compound & symmetry & system & functional & remark & result & experiment \\
\hline
AgCu5P & P4/mmm & -1.2% biaxial strain in the (100) plane & vdW-DF2 & - & volume 15.1 Å^3/atom & - \\
Sn$_2$TiTe$_2$Se$_4$ & C2/m & (001) plane strained biaxially by -3%, remaining dimensions unchanged & r2SCAN+rVV10 & - & computed E$_{gap}$ 0.00 eV & - \\
Cr1 Pd6 Rh1 & P4/mmm, No. 123 & (110) in-plane biaxial strain of -3% & r²SCAN & doubtful & volume 14.4 Å^3/atom & - \\
InAu2Al2P5 & C2221 & on the lattice of InGa2Al2P5 & PBEsol & - & N(E) within ~0.4 eV of E$_F$ 0.399 states/eV per atom & - \\
Hf$_3$VS$_8$ & R-3m & - & rev-vdW-DF2 & - & crystallographic density D$_x$ 5.455 g/cm3; average distance from each atom to its closest neighbor 2.463 Å; length of lattice vector a 7.064 Å; unit-cell edge length c 17.81 Å; mean S-site bond distance (CN = 3) 2.502 Å & - \\
HfWTi$_3$C$_5$ & R3m & at 6 GPa & PBEsol & - & volume 10.2 Å^3/atom & - \\
CdHg$_3$S$_4$ & R3m & -2.4% uniaxial strain parallel to [11-20] & r²SCAN & - & volume 25.8 Å^3/atom & - \\
SrCuSeF & P4/nmm & +1.5% biaxial strain parallel to (001) & HSE06 & - & computed E$_{gap}$ 2.45 eV & SrCuSeF (P4/nmm): band gap = 2.8 eV (film, UV-vis-NIR optical transmission) \\